Computed values

LDA predicts that rock-salt LaSe in Fm-3m has a unit-cell edge length a of 5.976 Å. Experiment gives LaSe (Fm-3m) a = 6.048 Å (diffraction).
r²SCAN+D4 gives cesium silver bismuth bromide double perovskite a unit-cell edge length a of 11.293 Å. Experimentally, it has a = 11.278 Å (cubic double perovskite, 300 K, neutron powder diffraction).
HSE06 predicts that hcp magnesium in P6₃/mmc has a unit-cell edge length a of 3.213 Å and a lattice constant c of 5.113 Å. Measurements on Mg (P63/mmc) find a = 3.203, c = 5.199 Å (hexagonal).
r²SCAN+rVV10 gives tetragonal NdTe₂ (neodymium ditelluride) in P4/nmm a unit-cell edge length a of 4.498 Å and a lattice constant c of 9.087 Å. When it is measured, a = 4.377, c = 9.06 Å (Cu2Sb type).
HSE06 predicts that Heusler Pd2TiSn in Fm-3m has a unit-cell edge length a of 6.406 Å. In experiments on it, a = 6.335 Å (cubic MnCu2Al-type full Heusler, 300 K, powder XRD).
PBE gives cubic lithium zinc germanide Li₂ZnGe in F4̄3m a unit-cell edge length a of 6.167 Å. When it is measured, a = 6.114 Å (diffraction).
r²SCAN0 predicts that monoclinic Eu₂W₃O₁₂ (europium(III) tungstate) in C2/c has a unit-cell edge length a of 7.657 Å, a cell parameter along the b axis of 11.385 Å, a lattice constant c of 11.414 Å and a lattice parameter β of 109.29 deg.
HSE06 gives tetragonal yttrium iron boride Y₂Fe₁₄B in P4₂/mnm a unit-cell edge length a of 8.865 Å and a lattice constant c of 12.224 Å. Experiment gives it a = 8.758, c = 12.005 Å (diffraction).
r²SCAN+rVV10 gives SeO2 in P42/mbc a unit-cell edge length a of 8.283 Å and a lattice constant c of 5.065 Å. Experiment gives it a = 8.353, c = 5.051 Å (tetragonal).
B3LYP predicts that monoclinic cesium mercury iodide Cs₂Hg₃I₈ in Cm (remark: it relaxed far from the starting structure) has a unit-cell edge length a of 7.887 Å, a cell parameter along the b axis of 23.378 Å, a lattice constant c of 8.893 Å and a lattice parameter β of 110.68 deg.
BLYP gives C15 LaRh₂ a unit-cell edge length a of 7.852 Å. Experiment gives LaRh2 (Fd-3m) a = 7.647 Å (diffraction).
r²SCAN+D3 predicts that siderite (iron carbonate) in R3̄c (remark: D3 may have made this false) has a unit-cell edge length a of 4.670 Å and a lattice constant c of 15.171 Å. In experiments on it, a = 4.692, c = 15.38 Å (siderite, single crystal, X-ray diffraction).